Compound; Space group; System; Method; Remark; Result; lab value
ZnIn3AsS4; P1; -; r²SCAN; -; "lowest optical phonon at the zone centre (negative if imaginary) 68.84 cm⁻¹; mean electronic relative permittivity 6.321; long-wavelength refractive index (mean over directions) 2.514"; -
Ta2NbRu intermetallic; Fm-3m; -; TPSS; -; volume 17 Å³/atom; -
tantalum ruthenium silicide TaRu2Si; P4/mmm; -; BEEF-vdW; -; energy of formation -0.5 eV/atom; -
CsRbPdH4; Pmmm; -; N12; -; mean electron mass 0.35 m_e; -
Y2LuF3Br6; C2/m; -; rVV10; -; volume 28 Å³/atom; -
HfWZr2C4; Pmmm; -; PBEsol; -; elastic Debye temperature 633.7 K; -
YZnPO; R-3m; +2.25% shear strain between [1-100] and [11-20]; HSE06; without LO-TO splitting; top optical phonon 477 cm-1; -
cubic Li3Sb; -; ε_biax = +3% in the (001) plane, all other strains zero; HLE17; -; theoretical band gap 1.8 eV; unstrained Li3Sb (β, Fm-3m): band gap = 1.25 eV
In2Al2N3As; Pm; -; PBEsol; -; volume 15 Å³/atom; -
Cu3Sn intermetallic; I4/mmm; -; HSE06; -; volume 14 Å³/atom; Cu3Sn (Cmcm): volume = 14.29 Å³/atom (293 K, diffraction)
calcium yttrium lithium sulfide CaYLiS3; C2/m; -; HSE06; -; mean distance from the Li site to its 4 nearest neighbours 2.545 Å; -
wurtzite ZnTe; -; (11-20) plane strained biaxially by +1%; r²SCAN; -; volume 29 Å³/atom; unstrained ZnTe (P63mc): volume = 27.59 Å³/atom (diffraction)
magnesium nickel gold nitride MgNi2AuN; P4/mmm; -; PET-OMat-S (machine-learned potential); -; volume 12 Å³/atom; -
WMo2STe3Se2; Cm; -; rVV10; -; volume 24 Å³/atom; -
zirconium vanadium nitride ZrV2N3; R32; -; SCAN+rVV10; doubtful: it includes the strain energy of another functional's geometry; energy of formation -1.4 eV/atom; -
Sn3CSi2; Imm2; -; r²SCAN; -; energy of formation 0.5 eV/atom; -
wurtzite BeS; -; ε_biax = +1.5% in the (11-20) plane, all other strains zero; SCAN0; -; theoretical band gap 5.6 eV; unstrained BeS (F-43m): band gap = 5.5 eV
MgNbPt2; P4/mmm; -; r²SCAN; -; energy of formation -0.8 eV/atom; -
LN-type ZnTiO3; -; under uniaxial strain of -1.6% in the [1-100] direction; HSE06; -; theoretical smallest direct gap 4.553 eV; unstrained ZnTiO3 (R-3): band gap = 3.1 eV
silver copper carbide AgCuC2; C2/m; fixed AgCuO2 cell; r²SCAN; -; "density of states within about 0.2 eV of the Fermi level 0.195 states/eV per atom; mean Fermi velocity 3.695 10⁵ m/s; Drude plasma energy (mean over directions) 3.108 eV; resistivity times mean free path, ρλ (mean over directions) 27.28 10⁻¹⁶ Ω m²"; -
silver aluminum oxide AgAlO2; Pna2_1; shear strain of +3.6% between the [001] and [010] directions; SOGGA; -; theoretical band gap 0.7 eV; unstrained AgAlO2 (orthorhombic β, Pna21): band gap = 2.95 eV
ZrPS; P4/nmm; -; HISS; -; density of states within about 0.2 eV of the Fermi level 0.237 states/eV per atom; -
cadmium lead arsenide CdPb2As2; R-3m; -; rVV10; -; theoretical band gap 0.0 eV; -
Ag2SrSnCl6; R3; -; PBEsol; -; static permittivity 13; -